PET-OMat-S (machine-learned potential) predicts that BaLaNi2As2 in P-3m1 has a B0 of 74 GPa. DFT-PBEsol predicts that Na5CuO2Te in P4/mmm has a θD^el of 277.6 K. r2SCAN-L gives CoPt₃Si₈ in Pm3̄m, no. 221 a theoretical band gap Eg of 0.00 eV. DFT-r2SCAN gives LaNi₂P₂ in I4/mmm, no. 139 a D(E) averaged from about 0.2 eV below to about 0.2 eV above EF of 0.393 states/eV per atom, an isotropically averaged Drude plasma energy of 4.043 eV, a free-carrier plasma energy in the ab plane of 3.867 eV, an ωp ∥ c of 4.375 eV, a directionally averaged resistivity–mean free path product of 15.59 10⁻¹⁶ Ω m² and a (ρλ)_ab of 17.34 10⁻¹⁶ Ω m². DFT-r2SCAN gives VTiSn₂C₄ in P3m1, no. 156 a D(E) averaged from about 0.2 eV below to about 0.2 eV above EF of 0.330 states/eV per atom. r2SCAN+D3(BJ) predicts that Bi₃S₃O₂ in I4/mmm, no. 139 (uniaxial strain ε = -3% along [100]) has a unit-cell parameter c of 42.67 angstrom, a density of 7.715 g/cc, a mean nearest-neighbour (NN) spacing of 2.385 angstrom, a shortest center-to-vertex distance in the O coordination polyhedron of 2.305 angstrom, a largest O–ligand distance in the first coordination shell of 2.353 angstrom and an average lateral strain of 1.052 %. In the lab, unstrained Bi3S3O2 (I4/mmm) shows a = 3.967, c = 41.285 Å (diffraction). PBEsol+DMFT gives Ni₅Al in Cmmm, no. 65 (uniaxial strain ε = -4.5% along [001]) a largest long-lived d-shell local moment in the paramagnetic state of 0.205 Bohr magnetons, an instantaneous d-shell moment (maximum over sites) of 1.026 Bohr magnetons and a quasiparticle mass renormalization of 1.820. DFT-PBEsol gives Ba3CaFe2O9 in P-3m1 (remark: not the ground state) a formation energy per atom of -2.22 eV/atom.